With DFT (PBEsol), we obtain for tetragonal ordered Na$_{0.8}$Li$_{0.2}$F (I4/mmm) a calculated smallest direct gap of 5.970 eV.

Calculations on tetragonal Se$_2$Si (I-42d) (on the lattice of SiS2) with mBJ yield a calculated smallest direct gap of 2.556 eV.

Calculations on trigonal AlCu$_2$InSe$_4$ (P-3m1) (+0.75% uniaxial strain along [11-20]) with DFT (PBE) yield a calculated smallest direct gap of 0.643 eV.

Calculations on A-type Lu2O3 (P-3m1) with PW91 yield a calculated smallest direct gap of 3.902 eV. When Lu2O3 (Ia-3) is measured, the band gap is 5.5 eV (optical edge).

With DFT (PBE), we obtain for orthorhombic Li$_2$NbO$_6$Ta (Amm2) (+4.5% biaxial strain in the (100) plane, other dimensions held) a calculated smallest direct gap of 3.490 eV.

With DFT (PBEsol), we obtain for PbCdS2 (R-3m) (on the lattice of PbCdSe2) a calculated smallest direct gap of 0.964 eV.

With HSE06@PBE, we obtain for triclinic Cl$_8$I$_3$Sb (P-1) (-0.5% uniaxial strain along [100]) a calculated smallest direct gap of 1.866 eV.

With PBE0@PBE, we obtain for orthorhombic HfO$_4$Sn (Cmmm) (+1.6% biaxial strain in the (001) plane) a calculated smallest direct gap of 4.767 eV.

With HSE06@PBE, we obtain for rhombohedral InLiO$_2$ (R-3m) (+0.75% uniaxial strain along [0001]) a calculated smallest direct gap of 3.974 eV.

Calculations on K2AgSbI6 (Fm-3m) with HSE06@PBE yield a calculated smallest direct gap of 2.028 eV.

With HSE06@PBE, we obtain for Ruddlesden–Popper Li$_2$O$_7$SrTa$_2$ (I4/mmm) (-1.5% uniaxial strain along [001]) a calculated smallest direct gap of 4.438 eV. Experiment gives Li2O7SrTa2 (Cmcm) an optical gap of 3.9 eV (roughly, at an unstated temperature, by diffuse reflectance, on a powder).

Calculations on trigonal AsB$_2$Sb (P3m1) (-2.4% biaxial strain in the (0001) plane, other dimensions held) with GW (G₀W₀@PBEsol) yield a calculated smallest direct gap of 2.145 eV.

With DFT (PBE), we obtain for Li2GeO3 (Cmc21) a calculated smallest direct gap of 3.878 eV. Measurements on it find an optical gap of 6.0 eV.

Calculations on trigonal ordered In$_{0.5}$Al$_{0.5}$Sb (P3m1) with HSE06 hybrid DFT yield a calculated smallest direct gap of 0.749 eV.

Calculations on hexagonal ordered In$_{0.5}$Ga$_{0.5}$Se (P-6m2) with r2SCAN+rVV10 yield a calculated smallest direct gap of 0.989 eV.

Calculations on wurtzite ZnO (P63mc) with PBE0@PBE yield a calculated smallest direct gap of 3.378 eV. In the lab, it shows a band gap of 3.37 eV (powder, 10 K, photoluminescence).